{"formula": "barium manganese oxide (Ba5Mn5O13)", "sg": "P4/m, no. 83", "xc": "PBEsol", "formation enthalpy [eV atom⁻¹]": -2.27}
{"formula": "vanadium gallium carbide (V2GaC)", "sg": "R-3m, no. 166", "xc": "PET-MAD-S 1.6 (machine-learned potential)", "modulus of rigidity (Hill average) [GPa]": 103.4, "E_VRH [GPa]": 251.9, "elastic stiffness c11 [GPa]": 280.8, "elastic stiffness c12 [GPa]": 47.70, "elastic stiffness c13 [GPa]": 102.5, "elastic stiffness c33 [GPa]": 283.1}
{"formula": "C10H34N4Rb2O22P4", "sg": "P-1, no. 2", "xc": "PBEsol", "remark": "doubtful", "conduction-band effective mass [m_0]": 7.64}
{"formula": "beryllium mercury selenide (Be3HgSe4)", "sg": "P-43m, no. 215", "xc": "PBEsol", "compression modulus [GPa]": 71}
{"formula": "Zr-Au compound ZrAu4", "sg": "I4/m, no. 87", "xc": "r2SCAN+SOC", "volume per atom [A^3/atom]": 17.9}
{"formula": "Hf-Pt compound Hf3Pt5", "sg": "Pbam, no. 55", "xc": "MVS", "remark": "doubtful: the average over energy may be far from the value at the Fermi level itself, and can even change the other way", "D(E) averaged from about 0.4 eV below to about 0.4 eV above E_F [states/eV per atom]": 0.458}
{"formula": "BaSrGa6AlIn", "sg": "Imm2, no. 44", "case": "(010) plane strained biaxially by -1%", "xc": "r2SCAN", "half-trace of the in-plane stress tensor (compression negative) [GPa]": -0.888}
{"formula": "CSe2", "sg": "P42/mnm", "case": "at 4.5 GPa", "xc": "r2SCAN+D3(BJ)", "remark": "doubtful", "unit cell dimension a [Å]": 4.945, "lattice parameter c [Å]": 5.551}
{"formula": "fergusonite GdNbO4", "xc": "r2SCAN", "remark": "doubtful", "conduction-band effective mass [m_0]": 1.24}
{"formula": "Mn-Fe-Co-Pt compound MnFeCo3Pt3", "sg": "P4mm, no. 99", "xc": "MACE-MPA-0 (machine-learned potential)", "elastic stiffness c44 [GPa]": 118.2, "Hill-averaged Poisson ratio": 0.311, "longitudinal sound speed in the polycrystalline material [km/s]": 4.881, "transverse wave speed c_T in a polycrystalline solid [km/s]": 2.556, "Debye temperature from elastic wave velocities [K]": 358.3}
{"formula": "rubidium niobium oxide (Rb3NbO8)", "sg": "I-42m, no. 121", "xc": "r2SCAN", "elastic stiffness c33 [GPa]": 49.08, "elastic stiffness c44 [GPa]": 10.91, "Hill-averaged Poisson ratio": 0.302, "longitudinal sound speed in the polycrystalline material [km/s]": 3.733, "transverse wave speed c_T in a polycrystalline solid [km/s]": 1.989, "Debye temperature from elastic wave velocities [K]": 258.6}
{"formula": "Fe-Pt-Ni compound Fe3PtNi2", "sg": "Cmmm, no. 65", "xc": "WC", "D(E) averaged from about 0.2 eV below to about 0.2 eV above E_F [states/eV per atom]": 0.634, "spin polarization near the Fermi level [%]": -33.66, "largest on-site spin moment [μ_B]": 2.648}
{"formula": "hafnium titanium nitride (HfTiN2)", "sg": "Pmmn, no. 59", "xc": "PET-OMat-S (machine-learned potential)", "modulus of rigidity (Hill average) [GPa]": 142.6, "E_VRH [GPa]": 359.6, "Hill-averaged Poisson ratio": 0.261, "longitudinal sound speed in the polycrystalline material [km/s]": 6.701, "transverse wave speed c_T in a polycrystalline solid [km/s]": 3.812, "Debye temperature from elastic wave velocities [K]": 571.4}
{"formula": "C7H3F2N", "sg": "P21/m, no. 11", "case": "at p = 2 GPa", "xc": "LDA", "conduction-band effective mass [m_0]": 1.99}
{"formula": "cubic LaAlO3", "sg": "Pm-3m, no. 221", "xc": "PBEsol", "volume per atom [A^3/atom]": 10.7, "experiment": "volume = 11.11 Å³/atom (diffraction)"}
{"formula": "lead selenide (PbSe2)", "sg": "Pbcn, no. 60", "xc": "r2SCAN", "volume per atom [A^3/atom]": 31.4}